r2SCAN gives tetragonal Na₃PS₄ a lattice constant a of 6.925 Å and a lattice constant c of 7.114 Å. Experiment gives it a = 6.952, c = 7.076 Å (tetragonal).

LDA gives Na₂B₈O₁₃ [P2₁/c, no. 14] a lattice constant a of 8.246 Å, a lattice constant b of 17.544 Å, a lattice constant c of 6.407 Å and a cell angle β of 100.13 degrees.

optB86b-vdW predicts that half-Heusler ZrCoSb [F-43m] has a lattice constant a of 6.059 Å. In the lab, it shows a = 6.068 Å (MgAgAs type (half-Heusler)).

revPBE predicts that monoclinic W₁₈O₄₉ has a lattice constant a of 14.250 Å, a lattice constant b of 3.825 Å, a lattice constant c of 17.941 Å and a cell angle β of 110.67 degrees. Measurements on it find a = 18.329, b = 3.784, c = 14.037 Å (polycrystal, powder X-ray diffraction, on the paper's own axes).

optB86b-vdW predicts that C15b Ni₅Zr has a lattice constant a of 6.652 Å. Experimentally, it has a = 6.707 Å (AuBe5 type, powder).

RPBE gives wurtzstannite CdCu₂GeS₄ a lattice constant a of 7.868 Å, a lattice constant b of 6.708 Å and a lattice constant c of 6.425 Å. When it is measured, a = 7.702, b = 6.549, c = 6.293 Å (orthorhombic wurtzite-like, diffraction, on the paper's own axes).

PBE0 gives bromargyrite (AgBr) a lattice constant a of 5.827 Å. Experiment gives it a = 5.77 Å (fcc).

r²SCAN+rVV10 predicts that LiCrGe2O6 [P21/c] has a lattice constant a of 9.514 Å, a lattice constant b of 8.687 Å, a lattice constant c of 5.309 Å and a cell angle β of 103.04 degrees. As measured, it has a = 9.792, b = 8.715, c = 5.335 Å (monoclinic pyroxene, low-temperature, 2 K, neutron powder diffraction, on the paper's own axes).

B3LYP gives Co₃Nb [P6₃mc, no. 186] a lattice constant a of 4.825 Å and a lattice constant c of 15.816 Å.

r2SCAN predicts that GdRh2Si2 [I4/mmm] has a lattice constant a of 4.051 Å and a lattice constant c of 10.015 Å. Measurements on it find a = 4.042, c = 9.986 Å (ThCr2Si2-type tetragonal, powder X-ray diffraction).

PBE0 predicts that layered perovskite Nb₂Sr₂O₇ [Cmc2₁, no. 36] has a lattice constant a of 3.942 Å, a lattice constant b of 27.013 Å and a lattice constant c of 5.726 Å. When it is measured, a = 3.933, b = 26.726, c = 5.683 Å (diffraction, on the paper's own axes).

RPBE predicts that Ga₂Y [P6/mmm, no. 191] has a lattice constant a of 4.258 Å and a lattice constant c of 4.159 Å. In experiments on it, a = 4.2, c = 4.1 Å.

revTPSS gives NaCl-type KH a lattice constant a of 5.664 Å. In experiments on it, a = 5.704 Å (NaCl type).

RPBE gives cubic Laves phase Pt₂Pr a lattice constant a of 7.892 Å. In experiments on it, a = 7.709 Å.

r²SCAN+rVV10 gives CaCu5-type LaNi5 [P6/mmm] a lattice constant a of 4.939 Å and a lattice constant c of 3.924 Å. In experiments on it, a = 5.016, c = 3.983 Å (CaCu5 type, powder, refined composition La0.98Ni5.03, neutron diffraction).

BEEF-vdW gives D022 Ni₃V [I4/mmm, no. 139] a lattice constant a of 3.547 Å and a lattice constant c of 7.252 Å. Measurements on it find a = 3.55 Å (TiAl3 type (DO22)).